Computed values

calcium telluride (CaTe) (P6₃/mmc), uniaxial strain ∥ [1-100]: +0.5% | vdW-DF3-opt1 | mean atomic volume 31.7 Å3/atom [experimental value: unstrained CaTe (Fm-3m): volume = 31.93 Å³/atom (diffraction)]
Cu3SbS4 (P-43m) | DFT-LDA | mean atomic volume 18.4 Å3/atom [experimental value: Cu3SbS4 (I-42m): volume = 19.55 Å³/atom (diffraction)]
Ag2HgSiSTe3 (Cm) | GGA-PBEsol | mean atomic volume 28.1 Å3/atom
MgVO₃ (Cmcm), -0.8% (100) biaxial strain | HSE | mean atomic volume 13.7 Å3/atom [experimental value: unstrained MgVO3 (Cmmm): volume = 13.88 Å³/atom (diffraction)]
ordered La₂Al₂Se₀.₅S₀.₅ (C2/m) | SG4 | mean atomic volume 25.1 Å3/atom
ruthenium tetroxide (RuO₄) (I-42m), under 6 GPa | rVV10 | mean atomic volume 12.4 Å3/atom
BaCdAl (I4/mmm) | GGA-PBEsol | mean atomic volume 29.6 Å3/atom
chalcopyrite BeGeAs₂ | HISS | mean atomic volume 19.5 Å3/atom
Pb₂SnS₂Te (P-3m1), under 4 GPa | r2SCAN-L | mean atomic volume 26.7 Å3/atom
ZrFeRhGa (F-43m), at 9 GPa | GGA-PBEsol | mean atomic volume 13.7 Å3/atom
K₃AlP₂ (Ibam) | GGA-PBEsol | mean atomic volume 28.4 Å3/atom [experimental value: K3AlP2 (P-1): volume = 29.67 Å³/atom (diffraction)]
ordered SrMnSn₀.₇₅Ge₀.₂₅ (I4mm) | r²SCAN (remark: not the ground state) | mean atomic volume 27.6 Å3/atom